DFT results

[HSEsol] ordered PbS0.2Te0.8 (No. 139): calculated smallest direct gap = 0.636 eV
[HSEsol] perovskite potassium magnesium hydride, +1.5% biaxial strain in the (001) plane: calculated smallest direct gap = 5.690 eV
[PBE0@PBE] zirconium dioxide (ZrO2) (No. 29): calculated smallest direct gap = 6.771 eV [observed: ZrO2 (monoclinic, P21/c): smallest direct gap = 5.3 eV (electron energy loss spectroscopy)]
[HSE06] CdZn3S2Se2 (Cmm2): calculated smallest direct gap = 2.264 eV
[HSE06@PBE] ordered Hg0.25Zn0.75S (No. 156), -0.75% biaxial strain in the (0001) plane: calculated smallest direct gap = 1.737 eV
[HSEsol] YScN2 (No. 156): calculated smallest direct gap = 2.806 eV
[r²SCAN] Ga2InAs3 (No. 44): calculated smallest direct gap = 0.238 eV
[HSE06@PBE] CdSnO2 (No. 99), at 4 GPa: calculated smallest direct gap = 1.520 eV
[HSE06@PBE] ordered In0.5Ga0.5N (No. 115): calculated smallest direct gap = 1.138 eV [observed: In0.5Ga0.5N (alloy, wurtzite, P63mc): band gap = 1.75 eV (film, 295 K, optical absorption)]
[PBEsol] ordered Ba0.5Sr0.5F2 (No. 123): calculated smallest direct gap = 6.619 eV
[PBEsol] In2GaAlN4 (Pm): calculated smallest direct gap = 0.640 eV
[GW (G0W0@PBE)] wurtzite boron nitride, -1.2% biaxial strain in the (0001) plane: calculated smallest direct gap = 10.32 eV [observed: BN (hexagonal layered, P63/mmc): smallest direct gap = 6.36 eV (film, 300 K, photocurrent excitation spectroscopy)]